First-principles data

Task: estimate the DFT (r2SCAN) result for NbTa24W7 [Fmmm, No. 69].
Answer: volume 17.5 Å³ per atom

Task: estimate the DFT (r2SCAN) result for Ge24InPt11 [P2/m, No. 10].
Answer: volume 18.3 Å³ per atom

Q: What does DFT (r2SCAN) give for CuPdRbSe5 [P2_1/m, No. 11]?
A: The volume is 25.9 Å³ per atom.

Task: estimate the DFT (r2SCAN) result for Ta4V9 [R-3m, No. 166].
Answer: volume 14.9 Å³ per atom

Q: What does r2SCAN+rVV10 give for K3SnTe3 [P2_1/c, No. 14]?
A: The volume is 39.5 Å³ per atom.
In experiments on it, the volume is 40.08 Å³/atom (diffraction).

Q: What does DFT (r2SCAN) give for BaF5Sc [C2/c, No. 15]?
A: The volume is 13.6 Å³ per atom.

Task: estimate the r2SCAN+rVV10 result for AsSb3Te3 [R3m, No. 160].
Answer: volume 30.3 Å³ per atom

Q: What does DFT (r2SCAN) give for HfNbSi [P4/nmm, No. 129]?
A: The volume is 17.7 Å³ per atom.

Q: What does DFT (r2SCAN) give for BiHf2 [I4/mmm, No. 139]?
A: The volume is 23.6 Å³ per atom.

Task: estimate the DFT (r2SCAN) result for Ba2NiOsO6 [P-3m1].
Answer: volume 13.3 Å³ per atom
Experiment gives Ba2NiOsO6 (P-3m1) a volume of 13.36 Å³/atom (diffraction).

Task: estimate the r2SCAN+rVV10 result for Sc3Cu2Ag [P4/mmm].
Answer: volume 17.7 Å³ per atom

Q: What does DFT (r2SCAN) give for antiperovskite NSm3Sn?
A: The volume is 23.7 Å³ per atom.